FeO(OH) (Cm) | r²SCAN+U+rVV10 | largest atomic moment: 3.99 μB | magnetisation: 0.00 T | lead of parallel spins over the best other order: -177 meV per magnetic atom [measured: FeO(OH) (Pnma): ordered moment = 3.8 μB (powder, for Fe, quoted from Bocquet and Kennedy); FeO(OH) (goethite, Pnma): saturation magnetisation = 0.0025 T (weak moment from uncompensated spins at vacancies)]
cubic Cr2 Ge1 Zn1 (P2<sub>1</sub>3, No. 198) | r²SCAN | formation energy: -0.02 eV per atom
tetragonal Ag1 Al1 Cd2 O4 (I-42m, No. 121) | r²SCAN | formation energy: -1.63 eV per atom
hexagonal Mn2 V5 Zn3 (P6/mmm, No. 191) | r²SCAN | net magnetic moment: 0.00 μB per atom